tetragonal MnFe4B2P (I4/mcm, No. 140); r2SCAN; net magnetization: 1.40 μB/atom; vs experimental value: MnFe4B2P (alloy, tetragonal Cr5B3 type, I4/mcm): saturation moment per atom 0.9387 μB (5 K, SQUID magnetometry)
tetragonal K2MgSnO4 (I-4, No. 82); HSE06; computed VBM–CBM gap: 4.42 eV
tetragonal PrCdAsO (P4/nmm, No. 129); HSE06+D3 (remark: 4f moments left out); net magnetization: 0.00 μB/atom
hexagonal Zr5Sb3O (P63/mcm, No. 193); r2SCAN; formation enthalpy: -1.22 eV per atom
rhombohedral RbSmSe2 (R-3m, No. 166), arsenic-for-selenium substitution; r2SCAN+rVV10, against HSE06's band edges (remark: 4f levels left out); EA − EV of the dopant: 1.13 eV
monoclinic MgSbO2Cl (P21/m, No. 11); r2SCAN+rVV10; me*: 0.88 mₑ
rhombohedral Y4TeS2 (R-3m, No. 166); r2SCAN+rVV10 (remark: the magnetic order is undecided); largest atomic magnetic moment: 0.04 Bohr magnetons; volume magnetization μ0M: 0.01 T; absolute spin polarisation at the Fermi level: 50 %; magnetic energy difference ΔE = E_other − EFM (lowest-energy other order): 3 meV per magnetic atom
rhombohedral lithium thioindate (LiInS2) (R-3m, No. 166); r2SCAN+rVV10; net magnetization: 0.00 μB/atom
hexagonal MoGa2 (P6222, No. 180), (11-20) slab; r2SCAN; work function φ: 4.22 eV
rhombohedral ZnAlSbTe (R3m, No. 160); an optimally tuned hybrid with spin-orbit coupling; computed VBM–CBM gap: 2.01 eV
tetragonal Cu3AlS4 (I-42m, No. 121), neutral copper-site vacancy, Cu-rich limit; r2SCAN; formation energy E_f: 1.87 eV
orthorhombic Fe2CoGe (Pmmn, No. 59), (0 0 1) slab; r2SCAN; work function φ: 4.76 eV
TaGe2 (P6222), (11-21) surface; the study of adsorption in HSE06+D4 (starting from r2SCAN's structures); energy of adsorption of hydrogen from D4-corrected HSE06: -0.41 eV; energy of adsorption of sulfur from D4-corrected HSE06: -1.81 eV; E_ads(H) − E_ads(S) (HSE06+D4): 1.40 eV
orthorhombic SrNi2Ga2 (Fddd, No. 70); r2SCAN; degree of elongation of the equilibrium particle shape: 1.16; Wulff shape flatness: 1.331; relative area of the most exposed facet family in the Wulff construction: 44 %; area-weighted mean surface energy from the Wulff construction: 0.98 J m⁻²; formation energy ΔEf for a 5 nm crystallite: -0.265 eV per atom; sphericity of the Wulff shape: 0.93
Nb2SnC MAX phase (P63/mmc), (0001) surface; the study of adsorption in BEEF-vdW (on RPBE's structures); BEEF-vdW ensemble uncertainty in the H adsorption energy: 0.08 eV; BEEF-vdW ensemble standard deviation of the OH adsorption energy: 0.29 eV; BEEF-vdW ensemble uncertainty in the adsorption energy difference between H and OH: 0.24 eV
monoclinic RuSi2 (C2/m, No. 12), face: (2 0 -1); a learned potential, on slabs that it relaxed and DFT didn't; area-weighted surface energy of the Wulff shape (MLIP-relaxed slabs, no DFT relaxation): 2.24 J m⁻²; percentage area of the dominant form in the equilibrium habit, from slabs optimised with a machine-learned interatomic potential and not DFT: 14.2 %; flatness of the equilibrium crystal shape from slabs relaxed with a machine-learning potential rather than DFT: 1; elongation of the Wulff construction from slabs optimized with a machine learning interatomic potential but not with DFT: 1.07; Wulff shape sphericity (MLIP-relaxed slabs, no DFT relaxation): 0.97; percentage of total facet area on the {20−1} form of the equilibrium habit, from slabs relaxed by a machine-learned force field (MLFF) without DFT relaxation: 5 %
orthorhombic ordered Mg0.5Hg0.5Se (Pmn21, No. 31); the study of doping limits (r2SCAN, against HSE06's band edges); n-type doping limit below the CBM: -0.426 eV; p-type doping limit above the VBM: 0.10 eV
trigonal InSnSe3 (P-31m, No. 162); r2SCAN+rVV10; shear modulus G: 12 GPa; Young modulus: 32 GPa
monoclinic Mg7Hg8AlO16 (C2/m, No. 12); r2SCANh; cell volume per atom: 12.9 A^3/atom
orthorhombic Zr2Rh5Al (Pbam, No. 55); r2SCAN; computed VBM–CBM gap: 0.00 eV
tetragonal Mg2HgCdTe4 (I-42m, No. 121), neutral cadmium-site vacancy; r2SCAN+rVV10; vacancy-induced Δμ_tot: 0.00 Bohr magnetons
orthorhombic HgCd2Se2S (Cmc21, No. 36), (1 1 0) slab; DD-RSH-CAM, as a correction to r2SCAN+rVV10; depth of the valence band maximum below the vacuum level from DD-RSH-CAM: 6.36 eV; electron affinity (EA) from the DD-RSH-CAM hybrid functional: 4.77 eV
CuIn3P2Te2 (P-4m2); r2SCAN with spin-orbit coupling; relative weight of the Rashba component in the r2SCAN conduction-band-edge spin texture: 0.00 %; valley splitting at the valence band maximum (r2SCAN): 0.000 meV
Al17As15S48 (Cm), no spin; optB86b-vdW; computed direct band gap: 1.11 eV
thortveitite-type In2Ge2O7 (C2/m); HSE06 (on a learned potential's structures, which DFT didn't relax again where its forces were small, with any size correction from that potential's own relaxations, and in HSE06's lattice); Em (H_i, lowest-barrier path, HSE06): 0.581 eV
cubic Zr2IrZn (Fm-3m, No. 225); r2SCAN; shear modulus G: 22 GPa; Young modulus: 62 GPa
monoclinic Ba3Ti3O8 (C2/m, No. 12); r2SCAN; mass per unit volume: 5.80 g cm⁻³; E_hull (compound itself excluded from the hull): 29 meV atom⁻¹; energy of cohesion: 6.30 eV per atom; DOS at EF: 0.19 per eV per atom
orthorhombic Er7PtS5 (Cmcm, No. 63); r2SCAN; mass per unit volume: 9.06 g cm⁻³; E_hull (compound itself excluded from the hull): 2 meV atom⁻¹; DOS at EF: 0.40 per eV per atom
O3-sodium cobalt oxide; r2SCAN+rVV10; mass per unit volume: 5.16 g cm⁻³; E_hull (compound itself excluded from the hull): -60 meV atom⁻¹; energy of cohesion: 4.58 eV per atom
A15 Ti3Ir (Pm-3n), (321) surface; r2SCAN; E_surf: 2.14 J m⁻²
Mg6ZrS8 (Fm-3m); HSE06; computed VBM–CBM gap: 3.00 eV
monoclinic BaCuSe2 (P21/c, No. 14); r2SCAN+rVV10; shear modulus G: 21 GPa; Young modulus: 56 GPa